With r²SCAN, we obtain for monoclinic LiBO2 an electronic contribution to the dielectric constant of 2.50, a wavenumber of the softest optical phonon of 102 1/cm, a highest optical phonon frequency for q → 0 including the nonanalytic term of 1603 1/cm and a Pekar factor 1/ε∞ − 1/ε_0 of 0.205.

Calculations on SnClF (Pnma) with r²SCAN yield an electronic contribution to the dielectric constant of 3.91.

With r²SCAN, we obtain for MoSb2O6 (Pc) an electronic contribution to the dielectric constant of 5.79.

With r²SCAN, we obtain for Cs2TeS2 (Cmc21) an electronic contribution to the dielectric constant of 4.72.

Calculations on Na5LuW4O16 (C2/m) with r²SCAN yield an electronic contribution to the dielectric constant of 2.84, a min ω_opt(Γ) of 50 1/cm and a highest optical phonon frequency for q → 0 including the nonanalytic term of 1003 1/cm.

With r²SCAN, we obtain for BaAg2SiSe4 (I-42m, tetragonal) an electronic contribution to the dielectric constant of 6.64.

Calculations on ZnSeS2 (Ama2, orthorhombic) with r²SCAN yield an electronic contribution to the dielectric constant of 6.82, a min ω_opt(Γ) of 39 1/cm, a highest optical phonon frequency for q → 0 including the nonanalytic term of 374 1/cm and a Pekar factor 1/ε∞ − 1/ε_0 of 0.0430.

With r²SCAN, we obtain for MgAs2O6 (P-31m, trigonal) an electronic contribution to the dielectric constant of 3.45, a wavenumber of the softest optical phonon of 196 1/cm, a highest optical phonon frequency for q → 0 including the nonanalytic term of 793 1/cm and a Pekar factor 1/ε∞ − 1/ε_0 of 0.189.

Calculations on KYS2 (R-3m, rhombohedral) with r²SCAN yield an electronic contribution to the dielectric constant of 4.45.

Measurements on BiB3O6 (monoclinic, C2) find an electronic permittivity of 2.9 (single crystal, along b, 300 K, polarized IR reflectivity). Calculations on BiB3O6 (Pca21) with HSE yield an electronic contribution to the dielectric constant of 3.98, a min ω_opt(Γ) of 46 1/cm and a highest optical phonon frequency for q → 0 including the nonanalytic term of 1355 1/cm.

With r²SCAN, we obtain for SrAl2Te4 (I422, tetragonal) an electronic contribution to the dielectric constant of 6.60.

Calculations on RaB2C2 (I4/mcm) with r²SCAN yield an electronic contribution to the dielectric constant of 13.93, a min ω_opt(Γ) of 48 1/cm and a highest optical phonon frequency for q → 0 including the nonanalytic term of 1207 1/cm.

In the lab, HgS (P3221) shows an electronic permittivity of 6.25 (α, in the basal plane). Calculations on cinnabar (HgS) with r²SCAN yield an electronic contribution to the dielectric constant of 7.65.

With r²SCAN, we obtain for rhombohedral GeSe (R3m) an electronic contribution to the dielectric constant of 24.86.

Calculations on CsNaLi3Cl5 (Pm, monoclinic) with GGA-PBEsol yield an electronic contribution to the dielectric constant of 2.63, a min ω_opt(Γ) of 43 1/cm, a highest optical phonon frequency for q → 0 including the nonanalytic term of 439 1/cm and an average frequency of the IR-active modes of 113 1/cm.

As measured, In2S3 (I41/amd) has an electronic permittivity of 6.5. Calculations on corundum-type In2S3 with r²SCAN yield an electronic contribution to the dielectric constant of 7.83.